First-principles data

Within rev-vdW-DF2, trigonal NiAl2 (P-3m1) (uniaxial strain ∥ [0001]: -0.8%) is found to have a lowest ω_opt(Γ) (< 0 if imaginary) of 169.5 1/cm.

Within r2SCAN, monoclinic Ti2ZrMoC4 (C2/m) is found to have an atomic volume of 10.9 A^3/atom.

orthorhombic ordered Sn0.75Si0.25O2 (Immm) was studied in rigid-ion Morse (force field), where its atomic volume equals 11.1 A^3/atom.

When Ge (P63/mmc) is measured, the highest zone-centre phonon is 299 cm⁻¹ (4-layer polytype, powder, Raman). Within PW91, hexagonal-diamond germanium (remark: without LO-TO splitting) is found to have a maximum zone-center phonon frequency (no LO-TO splitting) of 277 1/cm.

orthorhombic MgTiGeO5 (Amm2) (+3% (100) biaxial strain) was studied in HSEsol, where its computed bandgap equals 4.05 eV.

Within HSE06@PBE, Bi2O2S (I4/mmm) is found to have a computed bandgap of 1.54 eV.

When unstrained WSe2 (2H, P63/mmc) is measured, the band gap is 1.2 eV (bulk, indirect). Within PBE+D3(BJ), 2H-tungsten(IV) selenide (P6_3/mmc) (biaxially strained by -4.5% in the (0001) plane, cell otherwise fixed) is found to have a computed bandgap of 0.70 eV.

In experiments on BP (F-43m), the highest zone-centre phonon is 794 cm⁻¹ (zinc blende, 300 K, Raman scattering). Within LDA, zinc blende boron monophosphide (F-43m) (remark: without LO-TO splitting) is found to have a maximum zone-center phonon frequency (no LO-TO splitting) of 817 1/cm.

La2ScAlO6 (P4/mmm) was studied in PBEsol, where its computed direct band gap equals 2.825 eV.

Within PBEsol, rhombohedral La2PbSnO6 (R-3) is found to have a mh* (harmonic average over directions) of 1.737 m₀, a G_VRH of 41.17 GPa, a VRH-averaged elastic modulus E of 107.7 GPa, a C11 of 199.9 GPa and a C12 of 104.9 GPa.

monoclinic In2Ga3AlP6 (Cm) was studied in PET-OMAD-S (machine-learned potential), where its formation enthalpy equals -0.35 eV per atom.

tetragonal AgInO (P4/mmm) (pressurized to 2.5 GPa) was studied in PET-OMAD-S (machine-learned potential) (remark: doubtful: it relaxed to a cell whose proportions differ from the given one's by over 8%), where its atomic volume equals 16.1 A^3/atom.

Cr3Si-type triniobium aluminide was studied in PBE, where its mean density of states in a window of roughly ±0.2 eV centred on EF equals 1.454 states/eV per atom.

Within PET-OMAD-S (machine-learned potential), trigonal ordered In0.5Al0.5Bi (P3m1) is found to have a formation enthalpy of 0.10 eV per atom.

Within r2SCAN, orthorhombic VWN2 (Pmn2_1) (+3% (001) biaxial strain) is found to have a longest V bond length in the first coordination shell of 2.014 Å and a perpendicular strain ε⊥ along the (001) normal of -3.196 %.

As measured, Ti (P63/mmc) has a shear modulus of 43.8 GPa (293 K, isotropic aggregate). As measured, Ti (hcp, P63/mmc) has a Young's modulus of 116 GPa. Within PBE, fcc titanium is found to have a mean density of states in a window of roughly ±0.2 eV centred on EF of 1.721 states/eV per atom, an average Fermi velocity of 3.361 10⁵ m/s, a G_VRH of 31.88 GPa, a VRH-averaged elastic modulus E of 87.05 GPa, a C11 of 125.7 GPa and a C12 of 98.63 GPa.